Simulation summary

* CdGaSbTe (R3m): r2SCAN cell volume per atom 31.9 Å3/atom
* γ-Ta2Ba4O9 (P63/m): r²SCANh cell volume per atom 17.6 Å3/atom; vs experiment: volume = 17.83 Å³/atom (diffraction)
* MgCuAgSiTe4 (I-4): r²SCAN+rVV10 cell volume per atom 29.0 Å3/atom
* arsenopyrite-type FeAsTe: r2SCAN cell volume per atom 17.9 Å3/atom
* intermetallic Hf2MoAl3 (R-3m): r2SCAN cell volume per atom 17.4 Å3/atom
* NbMnLaCaO6 (Pc): r²SCAN+U cell volume per atom 12.8 Å3/atom
* Li4Sr3Ge2N6 (C2/m): r2SCAN cell volume per atom 12.9 Å3/atom; vs experiment: volume = 12.94 Å³/atom (diffraction)
* barium nickel iodide (Ba2Ni2I) (R-3m): r2SCAN cell volume per atom 30.4 Å3/atom
* strontium gallium nitride (Sr3Ga3N5) (P-1): r2SCAN cell volume per atom 15.3 Å3/atom
* lithium yttrium silicide (LiY2Si2) (P4/mbm): r2SCAN cell volume per atom 21.6 Å3/atom
* La2Te (I4/mmm): r²SCAN+rVV10 cell volume per atom 31.8 Å3/atom
* intermetallic Y4Bi3 (I-43d): r²SCAN+rVV10 cell volume per atom 29.3 Å3/atom
* TlSb3S5 (P21/c): r²SCAN+rVV10 cell volume per atom 25.8 Å3/atom; vs experiment: volume = 25.59 Å³/atom (diffraction)
* rubidium lanthanum oxide (RbLaO2) (R-3m): r²SCANh cell volume per atom 19.7 Å3/atom; vs experiment: volume = 19.82 Å³/atom (diffraction)
* α-rhodium sesquioxide: r2SCAN cell volume per atom 10.6 Å3/atom
* Sc3GeS2 (Immm): r²SCAN+rVV10 cell volume per atom 18.7 Å3/atom